First-principles data

## As4Se4BrClI2, ultrathin sheet, +2.25% uniaxial strain along a shortest lattice vector, other dimensions held
DFT (PBEsol) results
remark: doubtful: the k-points may have missed a band edge, or a crossing of bands
average electron effective mass: 0.24 m0

## trigonal TaNbC2 (P3m1)
MACE-MPA-0 (machine-learned potential) results
atomic volume: 11.3 Å3/atom

## rhombohedral BaTiO3, +3% biaxial strain in the (0001) plane
MACE-MPA-0 (machine-learned potential) results
atomic volume: 14.2 Å3/atom
expt.: unstrained BaTiO3 (R3m): volume 12.83 Å³/atom (diffraction)

## trigonal Mg5ZnO6 (P31m), +3% biaxial strain in the (10-10) plane
GLLB-SC results
average electron effective mass: 0.42 m0

## Ge3Si3N8 (P-6), +1.6% biaxial strain in the (0001) plane, other dimensions held
DFT (PBEsol) results
elastic strain energy: 8.859 meV atom⁻¹
average of the two in-plane principal stresses (tension taken as positive): 7.798 GPa

## monoclinic HfPtSe4 (C2/m), -1.6% biaxial strain in the (100) plane
DFT (LDA) results
atomic volume: 21.9 Å3/atom

## hcp Zr
DFT (PBE) results
atomic volume: 23.4 Å3/atom
expt.: volume 23.28 Å³/atom (diffraction)

## orthorhombic ZrGeO4 (Pmn21)
rigid-ion Morse (force field) results
atomic volume: 11.1 Å3/atom
expt.: ZrGeO4 (I41/a): volume 10.41 Å³/atom (diffraction)

## monoclinic Ga3AlO6 (Cm), at 9 GPa
SevenNet-l3i5 (machine-learned potential) results
atomic volume: 10.0 Å3/atom

## rhombohedral MnNiTi2O6 (R3)
vdW-DF2 results
remark: not the ground state
largest local magnetic moment (spin contribution): 4.232 μB

## rock-salt CdS (Fm-3m)
DFT (PBEsol) results
atomic volume: 19.7 Å3/atom
expt.: CdS (F-43m): volume 24.81 Å³/atom (diffraction)

## monoclinic ScAgI4 (P2/m)
DFT (LDA) results
minimum optical phonon frequency ω_min at the Γ point (imaginary modes negative): 26.47 1/cm

## orthorhombic MnRuPtPd (Pmmm)
DFT (LDA) results
remark: not the ground state
magnetic moment: 0.68 μ_B/atom

## Ruddlesden–Popper Sr3V2O7 (I4/mmm)
DFT (LDA) results
calculated bandgap energy: 0.00 eV

## monoclinic HfNbO4 (P21)
DFT (LDA) results
formation energy from the elements: -3.49 eV/atom

## 211 MAX phase Hf2AlC
DFT (r2SCAN) results
density: 9.970 g cm⁻³
average nearest-neighbor distance: 2.443 Å
lattice parameter a: 3.259 Å
unit-cell parameter c: 14.34 Å
mean Hf-site bond distance (CN = 3): 2.256 Å
expt.: density 9.94 g/cm³ (theoretical density from lattice parameters), a = 3.28, c = 14.36 Å

## hexagonal MnSb, spins ferromagnetic
DFT (PBEsol) results
density of states within about 0.4 eV of the Fermi energy: 0.656 states/eV per atom
near-E_F spin polarization: -14.44 %
largest local magnetic moment (spin contribution): 3.395 μB
expt.: MnSb (NiAs type, P63/mmc): ordered moment 3.3 μB (powder, for Mn, 293 K, magnetic form factor extrapolated to zero scattering vector, neutron diffraction)

## tetragonal SiGe2N4 (I-42d)
DFT (PBEsol) results
remark: without LO-TO splitting
highest phonon wavenumber at q = 0 (without LO–TO splitting): 893 1/cm

## tetragonal Cd2STe (P-4m2), +1.5% biaxial strain in the (110) plane
DFT (r2SCAN) results
remark: without LO-TO splitting
highest phonon wavenumber at q = 0 (without LO–TO splitting): 228 1/cm

## orthorhombic TaNbN2 (Imm2), -1.5% biaxial strain in the (001) plane
DFT (LDA) results
elastic strain energy: 13.70 meV atom⁻¹
average of the two in-plane principal stresses (tension taken as positive): -14.27 GPa

## CrCl3, sheet, -1.5% biaxial strain in its plane
SevenNet-l3i5 (machine-learned potential) results
minimum optical phonon frequency ω_min at the Γ point (imaginary modes negative): 111.6 1/cm

## orthorhombic FeCoNi2 (Pmm2), +1.6% biaxial strain in the (010) plane
PET-OMat-S (machine-learned potential) results
atomic volume: 11.1 Å3/atom

## monoclinic ZrHf3O8 (P2/m)
MACE-MPA-0 (machine-learned potential) results
minimum optical phonon frequency ω_min at the Γ point (imaginary modes negative): 79.14 1/cm

## rhombohedral Fe2Co4InAl (R-3m), +1.2% biaxial strain in the (0001) plane
DFT (PBE) results
atomic volume: 12.7 Å3/atom

## Zn2SSe (Pmn21)
PET-MAD-S 1.6 (machine-learned potential) results
minimum optical phonon frequency ω_min at the Γ point (imaginary modes negative): 68.36 1/cm

## rhombohedral PbAl2HfO6 (R32)
DFT (PBE) results
average electron effective mass: 0.84 m0

## fluorite-type PtGa2 (Fm-3m)
LDA (VWN) results
density of states within about 0.2 eV of the Fermi energy: 0.405 states/eV per atom
average band velocity magnitude at E_F: 10.07 10⁵ m/s

## tetragonal ScAgC2 (P4/nmm), at 2 GPa
DFT (PBE) results
lattice parameter a: 3.598 Å
unit-cell parameter c: 7.895 Å
density: 5.745 g cm⁻³
average nearest-neighbor distance: 1.804 Å
shortest Ag–X distance (X in the first shell): 2.409 Å
maximum first-shell Ag–neighbour separation r_max: 2.544 Å

## hexagonal Al2SeS (P-6m2), +1.5% biaxial strain in the (0001) plane
PBE+D3(BJ) results
out-of-plane strain normal to (0001): -0.811 %

## SbP, ultrathin sheet
DFT (PBE) results
calculated E_g^dir: 0.518 eV

## trigonal Ir2Mn4O9 (P-3c1)
PBE+U results
lattice parameter a: 5.264 Å
unit-cell parameter c: 14.26 Å

## cubic Pb2HfTiO6 (Fm-3m)
DFT (LDA) results
formation energy from the elements: -2.75 eV/atom